Formula & Space group & Case & Theory & Remark & net magnetization [μB/atom] & measured \\
\hline
Fe2Sn & Cmmm & - & PBE & - & 0.00 & - \\
γ-Ni & - & - & LDA & - & 0.58 & saturation moment per atom 0.604 μB (fcc, 0 K) \\
tetragonal Cu1 N2 Rb1 Sc1 & No. 115 & - & LDA & - & 0.13 & - \\
MnAs & P63/mmc & - & vdW-DF2 & - & 1.75 & saturation moment per atom 1.7 μB (hexagonal NiAs-type, single crystal, 0 K, magnetization) \\
orthorhombic Mn1 W1 & No. 65 & - & PBE & - & 0.66 & - \\
monoclinic Co1 Fe1 O8 W2 & No. 3 & +3% (001) biaxial strain, out-of-plane dimension fixed & PBE & - & 0.58 & - \\
monoclinic Ni1 O16 P4 V3 & No. 6 & - & PBE+U & - & 0.04 & - \\
tetragonal Fe2 Ge1 O4 & No. 121 & - & PBEsol & not the ground state & 1.14 & - \\